Calculated properties

Calculations on the (100) Co5Rh4 surface in I4/mmm (film 7.7 angstroms in thickness) with rMS-RPBEl (remark: doubtful: it includes the strain energy of another functional's geometry) yield a surface energy per unit area of 2.32 J/m^2.
With GGA-PBEsol, we obtain for the (100) Cu2MgY2 surface in P4/mbm (film 3.8 angstroms in thickness) a computed E_gap of 0.00 eV.
Calculations on AuLaPt2 in Cmcm with r²SCAN yield an average volume per atom of 21.0 Å^3/atom.
With DFT-LDA, we obtain for a rhenium dopant on a copper site (ReCu) in copper(I) tetracyanoborate in P-43m (substituted fraction x = 1/4) (remark: doubtful: it includes the strain energy of another functional's geometry) a ΔE_sub of 3.21 eV.
Calculations on CNOTi6 in P42nm with HSE yield an enthalpy of formation of -1.39 eV per atom.
Calculations on B2FeMn in I41md with PBEsol+DMFT yield a computed E_gap of 0.00 eV.
With GGA-PBEsol, we obtain for a neutral vacancy on the nitrogen sublattice (VN) (site 4 of 6) in Al2Ga3InN6 in P3m1 (36-atom simulation cell) (remark: doubtful) a total magnetization of the cell of 0.123 μ_B and a largest atomic spin magnetic moment of 0.014 μ_B.
As measured, undoped LaHfNO2 (Pnma) has a band gap of 3.35 eV. Calculations on a neutral La vacancy in LaHfNO2 in I212121 (30-atom cell) with optPBE-vdW (remark: doubtful: the run may have ended in a false, metastable or unconverged electronic or spin state) yield a computed largest spacing between adjacent energy levels near the Fermi level of 3.031 eV and a computed HOMO-LUMO gap of 0.000 eV.
Calculations on VMn3Te8 in R-3m with rVV10 yield a bulk modulus B0 of 33 GPa.
Calculations on the (100) Ru4ScSn3 surface in I4/mmm (film 9.0 angstroms in thickness) with HSE (remark: doubtful) yield a work function φ of 4.52 eV.
With GGA-PBEsol, we obtain for gadolinium(III) telluride in Pnma an enthalpy of formation of -1.47 eV per atom.
Calculations on a slab cut parallel to the (10-10) plane of Co2CuNi2 (≈8-Å-thick layer with the outermost Ni substituted by Pd, indices in the ordered crystal's lattice basis) with HSE yield a work function φ of 4.07 eV.
Calculations on the (100) Pd8Te surface in I4/mmm (film 8.3 angstroms in thickness) with GGA-PBEsol yield a D(E) averaged from about 0.2 eV below to about 0.2 eV above EF of 1.238 states/eV per atom.
Calculations on a scandium dopant on a polonium site (ScPo) in BrPoSb in P3m1 (substituted fraction x = 1/9) with HSE06+D3(BJ) yield a computed largest spacing between adjacent energy levels near the Fermi level of 0.638 eV, a computed HOMO-LUMO gap of 0.000 eV, a total magnetization of the cell of 1 μ_B and a largest atomic spin magnetic moment of 0.152 μ_B.
Calculations on Pt7S8Sb in C2 (small pair separation) with HSE (remark: doubtful: it includes the strain energy of another functional's geometry) yield a pair interaction energy E_int (negative values indicate attraction) of -1.720 eV.
With vdW-DF-cx, we obtain for the (110) CuNiRhZn surface in F-43m (film 4.1 angstroms in thickness) a D(E) averaged from about 0.2 eV below to about 0.2 eV above EF of 1.504 states/eV per atom.